DFT results

## CaInSeS (space group R3m)
r²SCAN+SOC results
volume: 25 Å³/atom

## SrSi2-type barium disilicide
DFT-HSE06 results
volume: 25 Å³/atom
measured: BaSi2 (P-3m1): volume = 25.20 Å³/atom (diffraction)

## SnCs2BrCl3I2 (space group Fmm2)
DFT-HSE06 results
volume: 39 Å³/atom

## KI2 (space group R-3m)
MACE-MPA-0+D3(BJ) (machine-learned potential) results
volume: 59 Å³/atom

## L12 Pt3Cr
DFT-PBEsol results
volume: 14 Å³/atom
measured: volume = 14.52 Å³/atom (diffraction)

## AlInAg2O2Se2 (space group P1)
DFT-PBEsol results
remark: doubtful: it relaxed to a cell whose proportions differ from the given one's by over 8%
volume: 19 Å³/atom

## chlorine (Cl) (space group Fmmm), under 2 GPa pressure
HSE06+D3(BJ) results
volume: 25 Å³/atom
measured: Cl (Cmce) at ambient pressure: volume = 28.35 Å³/atom (100 K, diffraction)

## GaAgGeSe4 (space group I-4), uniaxial [100] strain of -1.2%
DFT-r2SCAN results
volume: 25 Å³/atom

## Al3CuNb2 (space group R-3m)
DFT-r2SCAN results
volume: 15 Å³/atom

## Nb3Au (space group Pm-3n), -1.5% biaxial strain in the (111) plane
r²SCAN+SOC results
volume: 18 Å³/atom
measured: unstrained Nb3Au (Pm-3n): volume = 17.66 Å³/atom (diffraction)

## ZnMg2O3 (space group P4/nmm), uniaxial [100] strain of -1.5%
AM05 results
volume: 9 Å³/atom

## hafnium oxide (HfO2) (space group Pa-3)
DFT-r2SCAN results
volume: 11 Å³/atom
measured: HfO2 (P21/c): volume = 11.53 Å³/atom (diffraction)

## GaAlIn2Te4 (space group Cm)
DFT (LDA) results
volume: 29 Å³/atom

## AlGaCuZn (space group Cmme)
PET-OMat-S (machine-learned potential) results
remark: doubtful: it relaxed to a cell whose proportions differ from the given one's by over 8%
volume: 15 Å³/atom

## HfTiCN (space group P2/m)
AM05 results
volume: 11 Å³/atom

## carbonyl sulfide (COS) (space group R3m)
MACE-MPA-0+D3(BJ) (machine-learned potential) results
volume: 23 Å³/atom

## zinc-blende InP (space group F-43m), +0.8% uniaxial strain along [110]
OFR2 results
volume: 26 Å³/atom
measured: unstrained InP (F-43m): volume = 25.03 Å³/atom (diffraction)

## BaLuPd2Ga2 (space group P-3m1)
SCAN+rVV10 results
volume: 22 Å³/atom

## Cs3SO4F (space group P-43m)
DFT-r2SCAN results
volume: 23 Å³/atom

## CdZnBe4Se6 (space group P1)
DFT-HSE06 results
volume: 20 Å³/atom

## 1T-platinum diselenide (space group P-3m1)
rVV10 results
volume: 22 Å³/atom
measured: volume = 20.18 Å³/atom (diffraction)

## Ag4PdCu (space group Pmmm)
SevenNet-0 (machine-learned potential) results
volume: 17 Å³/atom

## Mg2BaAs2 (space group Fddd)
DFT-r2SCAN results
volume: 27 Å³/atom

## Zn3AsBr3 (space group Pm)
PET-OMAD-S+D3(BJ) (machine-learned potential) results
volume: 25 Å³/atom